Computed values

We ran PET-MAD-S 1.6 (machine-learned potential) on BaSrCuO2Se (I4/mmm) (+1.5% biaxial strain in the (001) plane) (remark: without LO-TO splitting) and found that its highest phonon wavenumber at q = 0 (without LO–TO splitting) is 417 cm⁻¹.

We ran PET-OMat-S (machine-learned potential) on Ag2ZnPbTe4 (I-42m) (at 3 GPa) (remark: without LO-TO splitting) and found that its highest phonon wavenumber at q = 0 (without LO–TO splitting) is 194 cm⁻¹.

We ran HSE06 hybrid DFT on LaCo2Sn2B (P4/mmm) and found that its theoretical electronic band gap is 0.00 eV.

We ran AM05 on PbNb2O6 (C2/m) (remark: without LO-TO splitting) and found that its highest phonon wavenumber at q = 0 (without LO–TO splitting) is 819 cm⁻¹.

When Cu2Zn3 (P-3m1) is calculated with PET-OMAD-S (machine-learned potential), the elastic stiffness coefficient c44 is 31.24 GPa, the ν_H is 0.354, the longitudinal wave speed c_L in a polycrystal is 4.344 km/s, the transverse elastic wave velocity in the polycrystal is 2.065 km/s and the elastic-constant Debye temperature T_D is 286.9 K.

When Ca3CoC4 (C2/m) is calculated with mBEEF, the average DOS within approximately ±0.2 eV of the Fermi level is 0.306 states/eV per atom.

When RbKMgCl4 (I4mm) is calculated with DFT (PBEsol), the bulk modulus is 23 GPa.

We ran optB88-vdW on TiPt2S2Se4 (P3m1) (remark: doubtful: it includes the strain energy of another functional's geometry) and found that its formation energy per atom is -0.69 eV per atom.

When GeBi4Te7 (P-3m1) (+1.5% shear strain between [1-100] and [0001]) is calculated with HSE06 hybrid DFT, the theoretical electronic band gap is 0.95 eV. When unstrained GeBi4Te7 (P-3m1) is measured, the band gap is 0.21 eV (powder, temperature dependence of resistivity in the intrinsic region).

We ran DFT-LDA on WCo (Pmma) (+1.5% biaxial strain in the (001) plane) and found that its average DOS within approximately ±0.2 eV of the Fermi level is 0.858 states/eV per atom, its average Fermi velocity is 3.740 10⁵ m/s, its elastic strain energy is 11.36 meV atom⁻¹ and its average in-plane stress (σ_xx + σ_yy)/2 (tensile > 0) is 8.990 GPa.

We ran PET-OMat-S (machine-learned potential) on Y2Au3Si (R-3m) and found that its elastic stiffness coefficient c44 is 33.83 GPa, its ν_H is 0.339, its longitudinal wave speed c_L in a polycrystal is 3.659 km/s, its transverse elastic wave velocity in the polycrystal is 1.805 km/s and its elastic-constant Debye temperature T_D is 221.0 K.

We ran vdW-DF3-opt1 on ordered Ge0.875Si0.125 (Cm) and found that its formation energy per atom is 0.01 eV per atom.